Computed values

When monoclinic Ge1 Si11 in C2 is calculated with HSE06@PBE, the calculated band gap is 1.13 eV. When cubic Mo1 S2 in Pa-3 (at 1.5 gigapascals) is calculated with rev-vdW-DF2, the calculated band gap is 0.00 eV. We ran vdW-DF2 on Cd2ZnTe3 in I-4m2 and found that its calculated band gap is 0.15 eV. In experiments on unstrained Si3N4 (amorphous), the band gap is 5.0 eV (stoichiometric). When beta-Si3N4 ((0001) plane strained biaxially by +1.6%, remaining dimensions unchanged) is calculated with PBEsol, the calculated band gap is 4.24 eV. We ran vdW-DF-cx on orthorhombic ordered Hf0.5Zr0.5O2 in Cmmm and found that its calculated band gap is 3.69 eV. We ran HSE06 on an isolated sheet of Se2 Zr1 (lattice fixed to that of SnSe2) and found that its calculated band gap is 1.43 eV. We ran PBEsol on tetragonal Ga5 N1 Sb4 in I-4 and found that its calculated band gap is 0.00 eV. Experimentally, RuP2 (Pnnm) has an optical gap of 1.0 eV (ceramic, 298 K, approximate, sintered, diffuse reflectance). When marcasite-type RuP2 in Pnnm is calculated with GW (G0W0@PBE) (remark: doubtful: the step to a band edge, which was taken from another method's bands, may not hold here), the calculated band gap is 0.63 eV. We ran HSE06 on Cd3Mn2Te5 in R-3m (spins alternating (10-10) planes) and found that its calculated band gap is 0.00 eV. We ran PBE0@PBE on Ge4SSe2Te in Pm (-1.5% uniaxial strain along [100]) and found that its calculated band gap is 1.74 eV. When tetragonal N3 Ti1 Zr2 in I4/mmm is calculated with PBEsol, the calculated band gap is 0.00 eV. When rhombohedral ordered Mg0.5Hg0.5S in R3m (-2.4% [11-20] uniaxial strain, lateral dimensions fixed) is calculated with PBE, the calculated band gap is 0.93 eV. We ran PBEsol on trigonal La1 O3 Y1 in P3m1 and found that its calculated band gap is 3.91 eV. When monoclinic As1 Au2 Bi1 O8 in C2 (lattice fixed to that of Au2SbAsO8) is calculated with HSEsol, the calculated band gap is 2.43 eV. As measured, BN (phase not stated) has a band gap of 5.8 eV (298 K). When w-BN in P63mc is calculated with HSE06, the calculated band gap is 6.54 eV. When orthorhombic Cl1 H1 Li2 O1 in Pnma ((001) in-plane biaxial strain of +2.4%) is calculated with HSE06@PBE, the calculated band gap is 6.88 eV. We ran PBEsol on InGaAlAs3 in Imm2 and found that its calculated band gap is 0.45 eV. Experimentally, Al1 Ga1 O3 (alloy, R-3c) has a band gap of 6.45 eV (film, XPS energy-loss onset). When rhombohedral Al1 Ga1 O3 in R-3c (lattice fixed to that of InAlO3) is calculated with HSE06@PBE, the calculated band gap is 3.67 eV. We ran PBE0@PBE on rhombohedral Cd1 O6 Se2 Tl2 in R-3m and found that its calculated band gap is 4.80 eV. When LuNi2 Laves phase (uniaxial strain ε = +1.6% along [001]) is calculated with r2SCAN, the calculated band gap is 0.00 eV. When rhombohedral Al2 In2 O3 S3 in R3 (at 5 gigapascals) is calculated with r2SCAN, the calculated band gap is 0.00 eV. We ran HSE06@PBE on rhombohedral Li2 Nb1 O6 Ta1 in R3 ((0001) in-plane biaxial strain of +1.5%) and found that its calculated band gap is 6.00 eV. We ran r2SCAN on cubic Mn1 Zn1 in Pm-3m and found that its calculated band gap is 0.00 eV. When orthorhombic ordered Ge0.5Sn0.5O in Pmm2 is calculated with HSE06@PBE, the calculated band gap is 1.19 eV.